Formula	Symmetry	System	Method	Remark	Result	experimental value
AlGa<sub>3</sub>O<sub>6</sub>	R3, rhombohedral	-	GFN1-xTB (tight binding)	-	V/N 10 Å3/atom	-
LaV<sub>2</sub>O<sub>6</sub>	C2/m, monoclinic	-	SevenNet-0 (machine-learned potential)	doubtful: it relaxed to a cell whose proportions differ from the given one's by over 8%; without LO-TO splitting	top zone-centre optical mode 886 cm⁻¹	-
La2PdZnO6	R-3	-	WC	-	formation enthalpy -2.2 eV atom⁻¹	-
C<sub>4</sub>H<sub>12</sub>CuN<sub>2</sub>O<sub>4</sub>	P2<sub>1</sub>/c, monoclinic	at 0.5 GPa	PBEsol+U+SOC	doubtful	directionally averaged hole effective mass (harmonic mean) 4.451 mₑ	-
In<sub>2</sub>Al<sub>5</sub>P<sub>5</sub>Sb<sub>2</sub>	R3m, rhombohedral	-3% uniaxial strain along [11-20]	HSE	-	theoretical smallest valence-to-conduction band gap at the same k-point 0.986 eV; elastic strain energy 7.696 meV per atom; uniaxial stress σ (positive in tension) -3.393 GPa	-
Ru<sub>3</sub>PtAl<sub>4</sub>	Pmmm, orthorhombic	-	LDA	-	density of electronic states g(E) within roughly 0.2 eV on either side of the Fermi level 0.553 states/eV per atom	-
Ni<sub>2</sub>CuIn<sub>2</sub>	P-3m1, trigonal	+1.5% biaxial strain in the (0001) plane	r²SCAN	-	unit cell dimension a 4.212 Å; length of lattice vector c 5.247 Å; density 8.459 g/cm³; mean distance to the closest neighbouring atom 2.527 Å; distance from copper to the closest atom in its first coordination shell 2.545 Å; longest Cu–neighbour distance in the first coordination sphere 2.545 Å	-
epsilon-Ti2N	P42/mnm	-1.5% uniaxial strain along [001]	GFN1-xTB (tight binding)	-	V/N 12 Å3/atom	unstrained Ti2N (P42/mnm): volume 12.37 Å³/atom (diffraction)
NiWAs<sub>2</sub>	P6<sub>3</sub>/mmc, hexagonal	-	LDA	-	V/N 15 Å3/atom	-
Sc<sub>4</sub>InN<sub>5</sub>	I4/m, tetragonal	-	GGA-PBEsol	-	electron band mass 0.55 mₑ	-
BaLa<sub>2</sub>Ir	R-3m, rhombohedral	-1% biaxial strain in the (0001) plane	AM05	-	density of electronic states g(E) within roughly 0.2 eV on either side of the Fermi level 0.915 states/eV per atom; Fermi-surface average of v<sub>F</sub> 2.939 10⁵ m/s	-
RbCdCl2Br	P4/mmm	-1% uniaxial strain along [001]	r²SCAN	-	V/N 30 Å3/atom	-